SevenNet-l3i5 (machine-learned potential) gives Mo3WN2 in C2/m (-1% biaxial strain in the (010) plane) an elastic strain energy of 3.107 meV atom⁻¹ and a mean in-plane stress σ_∥ (positive = tensile) of -4.196 GPa.
PBEsol0 gives MoWS3Se in P3m1 (-0.8% biaxial strain in the (0001) plane) a calculated band-gap energy of 1.9 eV.
LDA predicts that AlAg3 in Pm-3m has a density of electronic states g(E) within roughly 0.2 eV on either side of the Fermi level of 0.304 states/eV per atom and a mean magnitude of the group velocity on the Fermi surface of 11.78 10⁵ m/s.
PBE gives beta-Si3N4 (started as P63) (remark: doubtful: it includes the strain energy of another functional's geometry) an energy difference ΔE with respect to the I-43d phase of -99.20 meV atom⁻¹.
AM05 gives Li2TaNbO6 in R3 (+1.6% biaxial strain in the (0001) plane) an orientationally averaged effective hole mass (harmonic average) of 2.097 m0, an elastic strain energy of 3.503 meV atom⁻¹ and a mean in-plane stress σ_∥ (positive = tensile) of 3.245 GPa.
RPBE predicts that CdSc2O4 in Fd-3m has a calculated band-gap energy of 2.8 eV.
WC predicts that HfTiO4 in P-4m2 (remark: doubtful: it includes the strain energy of another functional's geometry) has a formation energy of -3.4 eV/atom. As measured, HfTiO4 (orthorhombic alpha-PbO2 type, disordered, Pbcn) has a formation enthalpy of -2034 kJ/mol (powder, 298 K, oxide-melt solution calorimetry with tabulated oxide enthalpies).
r2SCAN gives CsAgO in I4/mmm (on the lattice of RbAgO) an orientationally averaged effective hole mass (harmonic average) of 1.811 m0.